Calculated properties

LiGaS2 [P21] was studied in HSE06@PBE, where its calculated band gap E_g equals 3.53 eV. As measured, LiGaS2 (Pna21) has an optical gap of 4.02 eV (at 80 K, from a Tauc plot of absorption, on a single crystal).
CdZn5S5Se [P3m1] (-1% biaxial strain parallel to (11-20)) was studied in HSE06@PBE, where its calculated band gap E_g equals 2.23 eV.
Within LDA, ordered Mg0.5Zn0.5O [R3m] (+1.2% biaxial strain parallel to (0001)) is found to have a calculated band gap E_g of 1.86 eV. Experiment gives Mg0.5Zn0.5O (alloy, P63mc) a band gap of 4.5 eV (film).
Within r2SCAN+D3(BJ), Ga3PAs2 [P3m1] is found to have a calculated band gap E_g of 1.39 eV.
Na2LiF3 [P-3m1] ((0001)-plane biaxial strain: +2%, cell clamped out of plane) was studied in GW (G₀W₀@PBE), where its calculated band gap E_g equals 10.55 eV.
K2NaCl3 [I4/mmm] (-1% biaxial strain parallel to (001)) was studied in PBE, where its calculated band gap E_g equals 4.93 eV.
Within HSE06, SnPt2S6 [P-3m1] (-2% biaxial strain parallel to (0001)) is found to have a calculated band gap E_g of 1.05 eV.
SrAl2SnO6 [R3] was studied in PBE0@PBE, where its calculated band gap E_g equals 4.45 eV.
rutile FeF2 [P42/mnm] (-1% biaxial strain parallel to (001)) was studied in HSE06, where its calculated band gap E_g equals 3.78 eV.
A sheet of BiAs3Se3Te3 was studied in rSCAN, where its calculated band gap E_g equals 0.63 eV.
Within PBEsol, GeO2 [R32] is found to have a calculated band gap E_g of 3.04 eV. As measured, GeO2 (rutile, P42/mnm) has a band gap of 4.68 eV (10 K, optical absorption).
Within PBE0@PBE, LiZnF3 [Cmcm] (at 4 GPa) is found to have a calculated band gap E_g of 7.81 eV.
Ge4P2BrI [Cm] (constrained to the Ge4As2BrI lattice) was studied in PBEsol (remark: doubtful: the gap is so narrow that the bands may be crossed or inverted), where its calculated band gap E_g equals 0.06 eV.
Within PBE, Cr4MnFeB4 [P4/m] (constrained to the Mo4MnFeB4 lattice) is found to have a calculated band gap E_g of 0.00 eV.
MgBe2As2 [P-3m1] (on the lattice of MgBe2P2) was studied in WC, where its calculated band gap E_g equals 0.18 eV.
Within HSEsol, ordered Ge0.5Si0.5O2 [P21] (under uniaxial strain of +1.5% in the [100] direction) is found to have a calculated band gap E_g of 6.41 eV.